Computed values

Within DFT (PBEsol), MgInGaO$_{4}$ (space group No. 74) is found to have a bulk modulus B$_{0}$ of 155 GPa.
Within DFT (PBEsol), InGaSe2 (space group P4/mmm) is found to have a bulk modulus B$_{0}$ of 62 GPa.
Within rigid-ion Morse (force field), ZrGeSi2O8 (space group C2) is found to have a bulk modulus B$_{0}$ of 3 GPa.
fcc Ir (space group Fm-3m) was studied in DFT (PBE), where its bulk modulus B$_{0}$ equals 341 GPa. In the lab, it shows a bulk modulus of 355 GPa.
AgCo$_{2}$Ni (space group No. 139) was studied in EAM (force field), where its bulk modulus B$_{0}$ equals 147 GPa.
NbWV$_{2}$O$_{8}$ (space group No. 35) was studied in SevenNet-0 (machine-learned potential) (remark: doubtful: it relaxed to a cell whose proportions differ from the given one's by over 8%), where its bulk modulus B$_{0}$ equals 201 GPa.
Within MACE-MPA-0 (machine-learned potential), TiVO$_{4}$ (space group No. 7) is found to have a bulk modulus B$_{0}$ of 154 GPa.
NbHfSr₂O₆ (space group P4/mmm) (using the Ba₂HfNbO₆ cell parameters) was studied in DFT (PBEsol), where its bulk modulus B$_{0}$ equals 151 GPa.
PdIn (space group Pm-3m) was studied in DFT (PBE), where its bulk modulus B$_{0}$ equals 112 GPa.
ordered HfSi$_{0.5}$Ge$_{0.5}$ (space group No. 47) was studied in PET-OMAD-S (machine-learned potential), where its bulk modulus B$_{0}$ equals 124 GPa.
Within PET-OMat-S (machine-learned potential), CoFe7B4 (space group Cmm2) is found to have a bulk modulus B$_{0}$ of 235 GPa.
ordered Mg$_{0.5}$Zn$_{0.5}$Cl$_{2}$ (space group No. 10) was studied in MACE-MPA-0+D3(BJ) (machine-learned potential), where its bulk modulus B$_{0}$ equals 20 GPa.
Within EAM (force field), CoCu (space group No. 12) (C2/m ordered phase) is found to have a bulk modulus B$_{0}$ of 137 GPa.
Li$_{3}$Cd (space group No. 225) was studied in DFT (PBEsol), where its bulk modulus B$_{0}$ equals 24 GPa.
SnAl$_{3}$ (space group No. 65) was studied in DFT (PBEsol), where its bulk modulus B$_{0}$ equals 65 GPa.
Within PBEsol+D3(BJ), beta-mercuric sulfide is found to have a bulk modulus B$_{0}$ of 66 GPa. Experimentally, HgS (cinnabar, P3121) has a bulk modulus of 19.4 GPa (diamond-anvil powder XRD).